We ran DFT (LDA) on Sn4Pt (Ccce) (+1.5% (001) biaxial strain) and found that its density of electronic states g(E) within roughly 0.2 eV on either side of the Fermi level is 0.351 states/eV per atom, its energy difference ΔE with respect to the unstrained lattice is 4.056 meV/atom and its average of the two in-plane principal stresses (tension taken as positive) is 1.937 GPa.

Experimentally, Mo (Im-3m) has a plasma energy of 7.2 eV (295 K, Drude fit). Experimentally, Mo (Im-3m) has a product of resistivity and mean free path of 6.2 10⁻¹⁶ Ω m² (film, 295 K, by Fuchs' model, Fuchs-Sondheimer fit of resistivity against thickness). We ran DFT-PBEsol on body-centered cubic molybdenum and found that its density of electronic states g(E) within roughly 0.2 eV on either side of the Fermi level is 0.618 states/eV per atom, its Fermi-surface average of vF is 8.010 10⁵ m/s, its direction-averaged Drude plasma frequency is 8.818 eV and its orientationally averaged ρλ figure of merit is 5.851 10⁻¹⁶ Ω m².